Simulation summary

At the PET-OMat-S (machine-learned potential) level, orthorhombic W4Cu3 (Fmm2) shows a Hill-averaged shear modulus G_H of 61.41 GPa, a VRH-averaged elastic modulus E of 167.9 GPa, a Hill-averaged Poisson ratio of 0.367, a longitudinal wave velocity of the polycrystalline aggregate of 4.402 km/s, a v_t (polycrystal) of 2.016 km/s and a Θ_D (elastic) of 277.1 K. According to rev-vdW-DF2, orthorhombic SnGeSeTe (Pmn2_1) (biaxial ε_∥ = +1.5%, (010) plane) has a cell parameter a of 4.265 Å, a b-axis length of 11.74 Å, a lattice parameter c of 4.538 Å, a ρ of 5.814 g/cm³, a mean nearest-neighbour distance of 2.764 Å and a shortest Sn nearest-neighbour distance of 2.760 Å. At the GFN1-xTB (tight binding) level, fluorite-type NiSi2 (+2.4% (001) biaxial strain, out-of-plane dimension fixed) shows a frequency of the lowest Γ-point optical mode (negative values denote imaginary frequencies) of 130.9 cm⁻¹. According to DFT (PBEsol), hexagonal Nb5N6 (P6_3/mcm) has a cell volume per atom of 11 Å³ per atom. Measurements on it find a volume of 11.02 Å³/atom (diffraction). At the DFT (PBEsol) level, Al2Ga2PSb3 (Amm2) shows a cell parameter a of 4.222 Å, a b-axis length of 8.448 Å, a lattice parameter c of 11.94 Å, a ρ of 4.600 g/cm³, a mean nearest-neighbour distance of 2.522 Å and a shortest P nearest-neighbour distance of 2.430 Å. At the r2SCAN+rVV10 level, hexagonal NbReTe4 (P-6m2) shows a density of states within about 0.2 eV of the Fermi energy of 0.757 states/eV per atom. At the PBE+D3(BJ) level, 2H-WSe2 (P63/mmc) (-3.6% uniaxial strain along [0001]) shows a cell volume per atom of 19 Å³ per atom. Experiment gives unstrained WSe2 (P63/mmc) a volume of 20.26 Å³/atom (diffraction). According to DFT (PBE), tetragonal KMnP (P4/nmm) (biaxial ε_∥ = -1.5%, (001) plane) (remark: not the ground state) has a cell volume per atom of 25 Å³ per atom. Experiment gives unstrained KMnP (P4/nmm) a volume of 23.36 Å³/atom (diffraction). At the PBE+D3 level, antifluorite Li2Se (Fm-3m) shows a frequency of the lowest Γ-point optical mode (negative values denote imaginary frequencies) of 299.2 cm⁻¹. According to GFN1-xTB (tight binding), zinc-blende SnGe has a Hill-averaged shear modulus G_H of 22.66 GPa, a VRH-averaged elastic modulus E of 60.91 GPa, an elastic modulus C11 of 86.38 GPa, an elastic modulus C12 of 54.31 GPa and an elastic modulus C44 of 28.57 GPa. According to DFT (PBEsol), an atomically thin sheet of WMoO6 (isotropic in-plane strain of -0.8%) (remark: doubtful) has a work function φ of 8.7 eV. According to rev-vdW-DF2, tetragonal Sn5Cu3O8 (P4mm) (biaxial ε_∥ = -1.5%, (001) plane) has a density of states within about 0.4 eV of the Fermi energy of 0.252 states/eV per atom, an energy relative to the unstrained structure of 5.030 meV atom⁻¹ and a half-trace of the in-plane stress tensor (compression negative) of -3.113 GPa. According to DFT (PBE), trigonal Tl2MnCoBr6 (P-3m1) (biaxial ε_∥ = +2.25%, (0001) plane) has a cell volume per atom of 32 Å³ per atom. According to DFT (PBEsol), hexagonal Ta3AlC2 (P6_3/mmc) (biaxial ε_∥ = +0.75%, (10-10) plane) has a density of states within about 0.4 eV of the Fermi energy of 0.198 states/eV per atom, an energy relative to the unstrained structure of 2.202 meV atom⁻¹ and a half-trace of the in-plane stress tensor (compression negative) of 3.654 GPa. At the DFT (PBEsol) level, tetragonal ThNi2Ge2 (P4/nmm) shows an enthalpy of formation of -0.8 eV atom⁻¹. According to DFT (PBE), monoclinic Mo2TiCrN4 (P2/m) has an enthalpy of formation of -0.6 eV atom⁻¹. At the DFT (PBEsol) level, Hf2Al3C4 (P63/mmc) (+3.6% shear strain between [0001] and [1-100]) shows a density of states within about 0.4 eV of the Fermi energy of 0.100 states/eV per atom, an energy relative to the unstrained structure of 8.210 meV atom⁻¹ and a shear stress of 6.313 GPa. According to DFT (PBE), CsCdClI2 (Pmmm) (-1% biaxial strain in the (010) plane) has a cell parameter a of 4.442 Å, a b-axis length of 5.304 Å, a lattice parameter c of 8.176 Å, a ρ of 4.608 g/cm³, a mean nearest-neighbour distance of 3.077 Å and a shortest Cs nearest-neighbour distance of 4.003 Å. According to mBJ, tetragonal SnZnO2 (P4mm) has an electron band mass of 0.58 m0. At the PBE+D3(BJ) level, orthorhombic Li3SbAs2Cl2 (Fmm2) (under 3 GPa pressure) (remark: doubtful) shows a density of states within about 0.2 eV of the Fermi energy of 0.147 states/eV per atom. At the PBE+D3(BJ) level, trigonal HfReS2Se2 (P3m1) (same cell size and shape as MoReS2Se2) shows a density of states within about 0.4 eV of the Fermi energy of 0.737 states/eV per atom. At the HSE06@PBE level, cubic perovskite AgTaO3 (biaxial ε_∥ = -1%, (001) plane) shows a calculated minimum direct band gap of 4.118 eV. According to HSE06@PBE, KBiHf2O6 (Pmm2) (+3% uniaxial strain along [010], other dimensions held) has a calculated minimum direct band gap of 4.704 eV. At the MACE-MPA-0 (machine-learned potential) level, trigonal AuInS2 (P3m1) shows a frequency of the lowest Γ-point optical mode (negative values denote imaginary frequencies) of 16.45 cm⁻¹.